| formula | symmetry | case | functional | remark | result | experiment |
|---|---|---|---|---|---|---|
| SnMnLi2Se4 | #82 | neutral vacancy on the Sn sublattice (V_Sn), 32-atom cell | r2SCAN | - | theoretical largest energy gap near the Fermi level 0.735 eV; theoretical electronic gap between occupied and empty levels 0.074 eV | undoped SnMnLi2Se4 (orthorhombic): band gap = 2.03 eV |
| Y2C3N6 | C2/m | Ge substituting for C (site 1 of 2), 1 in 9 | HSE12 | - | theoretical largest energy gap near the Fermi level 4.146 eV; theoretical electronic gap between occupied and empty levels 4.146 eV | - |
| ilmenite-type ZnSiO3 | #148 | Fe incorporated on the Si sublattice (Fe_Si), 1 in 8 | HSE06 | doubtful: the run may have ended in a false, metastable or unconverged electronic or spin state | theoretical largest energy gap near the Fermi level 3.199 eV; theoretical electronic gap between occupied and empty levels 3.199 eV; total spin magnetic moment of the cell 2 μB; highest spin magnetic moment among all atomic sites 1.986 μB | - |
| Ca2ZrSnN4 | P2/m | Sb substituting for Ca (site 2 of 2), 1 in 8 | LDA | - | theoretical largest energy gap near the Fermi level 0.346 eV; theoretical electronic gap between occupied and empty levels 0.000 eV | - |
| ordered Hg0.5Zn0.5S0.5Se0.5 | #17 | Te incorporated on the Se sublattice (Te_Se), 12.5% Te | TASK | - | theoretical largest energy gap near the Fermi level 1.192 eV; theoretical electronic gap between occupied and empty levels 1.192 eV | - |
| AlCuSeTe | #24 | - | HSE06 | - | theoretical largest energy gap near the Fermi level 1.834 eV; theoretical electronic gap between occupied and empty levels 1.834 eV | - |
| Na2CdPbO4 | P2/m | Bi substituting for Pb, 1 in 4 | r2SCAN | - | theoretical largest energy gap near the Fermi level 0.853 eV; theoretical electronic gap between occupied and empty levels 0.000 eV | - |
| Al6PAs5 | #5 | neutral vacancy on the As sublattice (V_As) (site 3 of 3), 48-atom cell | HSE06 | - | theoretical largest energy gap near the Fermi level 0.630 eV; theoretical electronic gap between occupied and empty levels 0.517 eV; total spin magnetic moment of the cell 1 μB; highest spin magnetic moment among all atomic sites 0.078 μB | - |
| ZnIrBa2O6 | #225 | - | HSE06 | not the ground state | theoretical largest energy gap near the Fermi level 1.521 eV; theoretical electronic gap between occupied and empty levels 1.521 eV; highest spin magnetic moment among all atomic sites 1.409 μB | - |
| pyrite-type GeN2 | #205 | Mg incorporated on the Ge sublattice (Mg_Ge), 25% Mg | HSE06 | doubtful: the cells may be in different spin or electronic states, so their differences needn't come from the stated change | theoretical largest energy gap near the Fermi level 1.847 eV | - |
| ScZn3InO6 | R3m | Zr substituting for In, 1 in 4 | HSE06 | - | theoretical largest energy gap near the Fermi level 2.736 eV; theoretical electronic gap between occupied and empty levels 0.000 eV | - |
| Sn2CdPb3S6 | #2 | - | WC | - | theoretical largest energy gap near the Fermi level 0.276 eV; theoretical electronic gap between occupied and empty levels 0.276 eV | - |
| Cs2PdHgCl6 | I4/mmm | K substituting for Cs, 1 in 6 | vdW-DF-C09 | - | theoretical largest energy gap near the Fermi level 1.031 eV; theoretical electronic gap between occupied and empty levels 1.031 eV | - |
| α-MoNiO4 | - | Ta incorporated on the Ni sublattice (Ta_Ni) (site 1 of 2), 1 in 4 | r2SCAN+rVV10 | - | theoretical largest energy gap near the Fermi level 0.901 eV; theoretical electronic gap between occupied and empty levels 0.000 eV | undoped MoNiO4 (C2/m): band gap = 2.2 eV |
| anatase-type TaNO | - | neutral vacancy on the N sublattice (V_N), 30-atom cell | HSE06 | - | theoretical largest energy gap near the Fermi level 1.491 eV; theoretical electronic gap between occupied and empty levels 0.000 eV | undoped TaNO (P21/c): band gap = 2.5 eV |
| CdSbP | #5 | Bi incorporated on the Sb sublattice (Bi_Sb), 1 in 8 | RS-DDH | - | theoretical largest energy gap near the Fermi level 0.486 eV; theoretical electronic gap between occupied and empty levels 0.486 eV | - |
| SnCa2O4 | #55 | B incorporated on the Sn sublattice (B_Sn), 1 in 4 | HSE06 | doubtful | theoretical largest energy gap near the Fermi level 2.416 eV | undoped SnCa2O4 (Pbam): band gap = 5.05 eV |
| ordered BaZr0.5Ti0.5O3 | #99 | - | HSE06 | - | theoretical largest energy gap near the Fermi level 3.981 eV; theoretical electronic gap between occupied and empty levels 3.981 eV | BaZr0.5Ti0.5O3 (alloy, Pm-3m): band gap = 3.3 eV (diffuse reflectance) |
| TlK2AsCl6 | #146 | - | DD-RSH-CAM | - | theoretical largest energy gap near the Fermi level 3.748 eV; theoretical electronic gap between occupied and empty levels 3.748 eV | - |
| 3C-SiC | #216 | Fe incorporated on the Si sublattice (Fe_Si), 1 in 27 | CAM-B3LYP | - | theoretical largest energy gap near the Fermi level 5.135 eV; theoretical electronic gap between occupied and empty levels 5.135 eV | undoped SiC (β (cubic, diamond-type), F-43m): band gap = 2.2 eV |
| chalcopyrite GaAgS2 | #122 | Sb incorporated on the Ga sublattice (Sb_Ga), 1 in 8 | PBEsol | - | theoretical largest energy gap near the Fermi level 0.797 eV; theoretical electronic gap between occupied and empty levels 0.797 eV | undoped GaAgS2 (chalcopyrite, I-42d): band gap = 2.7 eV (298 K) |
| Mg3Cd3S4Te2 | Pm | neutral Mg vacancy (site 1 of 3), 24-atom cell | r2SCAN | doubtful: the moment doesn't fit the electron count, so bands are partly filled on this k-mesh | theoretical largest energy gap near the Fermi level 1.600 eV; theoretical electronic gap between occupied and empty levels 0.000 eV | - |
| In7GaP6Sb2 | Cm | Al substituting for In (site 4 of 5), 1 in 14 | DD-r2SCANH | - | theoretical largest energy gap near the Fermi level 1.129 eV; theoretical electronic gap between occupied and empty levels 1.129 eV | - |
| InGa3Al2As6 | Pm | - | HISS | - | theoretical largest energy gap near the Fermi level 1.692 eV; theoretical electronic gap between occupied and empty levels 1.692 eV | - |